DFT results

When Mo2SSe3 (space group No. 164) is calculated with PET-OMAD-S+D3(BJ) (machine-learned potential), the cell volume per atom is 18.1 Å^3/atom.

We ran DFT-PBE on polar orthorhombic HfO2 (space group No. 29) (under uniaxial strain of +2% in the [100] direction) and found that its cell volume per atom is 11.4 Å^3/atom. When unstrained HfO2 (P21/c) is measured, the volume is 11.53 Å³/atom (diffraction).